compound, symmetry, system, theory, result, observed
CuPt-ordered InGaSb2, -, +0.75% (0001) biaxial strain, DFT-PBEsol, lattice parameter along the a axis 4.500 Å; cell length c 21.85 Å; calculated density 5.564 g/cm^3; mean nearest-neighbour distance 2.701 Å; shortest In–neighbor distance in the first coordination shell 2.788 Å; longest In–X distance (X = first-shell neighbor) 2.821 Å, -
Fe2Co3O5, C2/m, -, PBE+U, lattice parameter along the a axis 9.687 Å; cell parameter along the b axis 4.314 Å; cell length c 6.806 Å; cell angle beta (conventional cell) 134.3 degrees, -
WMoTe4, P-3m1, +0.8% biaxial strain in the (0001) plane, rev-vdW-DF2, lattice parameter along the a axis 3.563 Å; cell length c 28.06 Å; calculated density 8.506 g/cm^3; mean nearest-neighbour distance 2.739 Å; shortest W–neighbor distance in the first coordination shell 2.741 Å; longest W–X distance (X = first-shell neighbor) 2.742 Å, -
PbSn4Se5, I4/mmm, +1.6% biaxial strain in the (001) plane, DFT-PBEsol, lattice parameter along the a axis 4.294 Å; cell length c 29.82 Å; calculated density 6.504 g/cm^3; mean nearest-neighbour distance 2.964 Å; shortest Sn–neighbor distance in the first coordination shell 2.942 Å; longest Sn–X distance (X = first-shell neighbor) 3.036 Å, -
Sc4InN5, R-3m, +1.5% biaxial strain in the (0001) plane, DFT-PBEsol, lattice parameter along the a axis 3.241 Å; cell length c 38.50 Å; calculated density 5.189 g/cm^3; mean nearest-neighbour distance 2.258 Å; shortest In–neighbor distance in the first coordination shell 2.314 Å; longest In–X distance (X = first-shell neighbor) 2.314 Å, -
Ga3AlN2P2, Cmm2, +2.4% biaxial strain in the (001) plane, DFT-PBEsol, lattice parameter along the a axis 7.180 Å; cell parameter along the b axis 7.206 Å; cell length c 4.808 Å; calculated density 4.354 g/cm^3; mean nearest-neighbour distance 2.087 Å; shortest N–neighbor distance in the first coordination shell 1.969 Å, -
Fe2SiP, Pmc21, spins alternating (001) planes, DFT-PBE, lattice parameter along the a axis 2.935 Å; cell parameter along the b axis 5.905 Å; cell length c 5.297 Å; calculated density 6.178 g/cm^3; mean nearest-neighbour distance 2.261 Å, -
tetragonal PtNi3AuZn3, P-4m2, -, DFT-PBE, lattice parameter along the a axis 3.768 Å; cell length c 7.551 Å; calculated density 11.84 g/cm^3; mean nearest-neighbour distance 2.654 Å; shortest Pt–neighbor distance in the first coordination shell 2.664 Å; longest Pt–X distance (X = first-shell neighbor) 2.687 Å, -
VSnS4, P3m1, -, PBE+D3(BJ), lattice parameter along the a axis 3.473 Å; cell length c 11.40 Å; calculated density 4.152 g/cm^3; mean nearest-neighbour distance 2.470 Å, -
trigonal SrCdZnAs2, P3m1, +2% (0001) biaxial strain, DFT-PBEsol, lattice parameter along the a axis 4.406 Å; cell length c 7.162 Å; calculated density 5.726 g/cm^3; mean nearest-neighbour distance 2.755 Å; shortest Sr–neighbor distance in the first coordination shell 3.133 Å; longest Sr–X distance (X = first-shell neighbor) 3.157 Å, -
rhombohedral SrCaSTe, R3m, under uniaxial strain of -2% in the [0001] direction, DFT-PBE, lattice parameter along the a axis 4.410 Å; cell length c 21.28 Å; calculated density 3.993 g/cm^3; mean nearest-neighbour distance 3.032 Å; shortest S–neighbor distance in the first coordination shell 2.971 Å; longest S–X distance (X = first-shell neighbor) 3.045 Å, -
orthorhombic SnSiO4, Cmmm, -0.5% (010) biaxial strain, DFT-PBEsol, lattice parameter along the a axis 6.244 Å; cell parameter along the b axis 6.444 Å; cell length c 2.942 Å; calculated density 5.914 g/cm^3; mean nearest-neighbour distance 1.831 Å; shortest O–neighbor distance in the first coordination shell 1.752 Å, -
monoclinic CoNi3Ge2Si2, Pm, +1% (001) biaxial strain, DFT-PBEsol, lattice parameter along the a axis 5.345 Å; cell parameter along the b axis 3.291 Å; cell length c 5.667 Å; calculated density 7.271 g/cm^3; mean nearest-neighbour distance 2.294 Å; shortest Ge–neighbor distance in the first coordination shell 2.324 Å, -
orthorhombic WMoO6, Amm2, -1.5% (001) biaxial strain, rev-vdW-DF2, lattice parameter along the a axis 3.707 Å; cell parameter along the b axis 3.721 Å; cell length c 14.65 Å; calculated density 6.173 g/cm^3; mean nearest-neighbour distance 1.802 Å; shortest W–neighbor distance in the first coordination shell 1.712 Å, -
tetragonal SrBaRhO4, I4mm, +2.4% (001) biaxial strain, DFT-PBEsol, lattice parameter along the a axis 4.023 Å; cell length c 12.73 Å; calculated density 6.314 g/cm^3; mean nearest-neighbour distance 2.159 Å; shortest Sr–neighbor distance in the first coordination shell 2.527 Å; longest Sr–X distance (X = first-shell neighbor) 2.852 Å, -
orthorhombic Sr2PtO2S2, Imm2, under uniaxial strain of +0.5% in the [001] direction, DFT-PBE, lattice parameter along the a axis 4.122 Å; cell parameter along the b axis 4.595 Å; cell length c 14.23 Å; calculated density 5.747 g/cm^3; mean nearest-neighbour distance 2.287 Å; shortest O–neighbor distance in the first coordination shell 2.050 Å, -
Nb3ReS4Se4, P3m1, -, r2SCAN+D3(BJ), lattice parameter along the a axis 3.374 Å; cell length c 24.69 Å; calculated density 6.200 g/cm^3; mean nearest-neighbour distance 2.489 Å; shortest Se–neighbor distance in the first coordination shell 2.519 Å; longest Se–X distance (X = first-shell neighbor) 2.598 Å, -
tetragonal RbLaTi2S6, P4/mmm, -, DFT-PBEsol, lattice parameter along the a axis 4.746 Å; cell length c 9.360 Å; calculated density 4.036 g/cm^3; mean nearest-neighbour distance 2.541 Å, -
orthorhombic Nb3V3SnGe, Pmm2, under uniaxial strain of -1.6% in the [010] direction, DFT-PBE, lattice parameter along the a axis 5.108 Å; cell parameter along the b axis 5.053 Å; cell length c 5.030 Å; calculated density 7.966 g/cm^3; mean nearest-neighbour distance 2.525 Å; shortest Sn–neighbor distance in the first coordination shell 2.821 Å, -
triclinic Sr4Ir3CrO12, P-1, -, PBE+U, lattice parameter along the a axis 5.596 Å; cell parameter along the b axis 5.627 Å; cell length c 7.966 Å, -
monoclinic Sc4SiO8, C2/m, 1.5 GPa, DFT-r2SCAN, lattice parameter along the a axis 12.64 Å; cell parameter along the b axis 3.072 Å; cell length c 9.423 Å; calculated density 3.796 g/cm^3; mean nearest-neighbour distance 1.915 Å; average distance from the Sc site to its first coordination shell 2.117 Å, -
TmAgGe, P-62m, -, DFT (LDA), lattice parameter along the a axis 6.904 Å; cell length c 4.184 Å; calculated density 10.08 g/cm^3; mean nearest-neighbour distance 2.747 Å; shortest Ge–neighbor distance in the first coordination shell 2.657 Å; longest Ge–X distance (X = first-shell neighbor) 2.939 Å, "a = 7.056, c = 4.145 Å (powder X-ray diffraction at room temperature)"
orthorhombic TlGaPAs, Pmm2, -, DFT-PBEsol, lattice parameter along the a axis 4.081 Å; cell parameter along the b axis 4.123 Å; cell length c 5.884 Å; calculated density 6.374 g/cm^3; mean nearest-neighbour distance 2.466 Å; shortest Ga–neighbor distance in the first coordination shell 2.405 Å, -
hexagonal LuZn3PAs2, P-6m2, under uniaxial strain of +1% in the [0001] direction, DFT (LDA), lattice parameter along the a axis 4.320 Å; cell length c 10.31 Å; calculated density 5.497 g/cm^3; mean nearest-neighbour distance 2.368 Å; shortest Lu–neighbor distance in the first coordination shell 2.494 Å; longest Lu–X distance (X = first-shell neighbor) 2.494 Å, -